Q: What does r2SCAN give for InGaAl2N4 in C2/m (at 2.5 GPa)?
A: The longest distance from Ga to its first shell of neighbours is 2.159 Å and the change in volume is -1.024 %.

When unstrained GaN (P63mc) is measured, the highest zone-centre phonon is 692 cm⁻¹ (300 K, inelastic x-ray scattering).
Q: What does PBEsol give for α-gallium mononitride (biaxially strained by +3% in the (11$\bar{2}$0) plane, cell otherwise fixed) (remark: without LO-TO splitting)?
A: The top optical phonon is 621 cm⁻¹.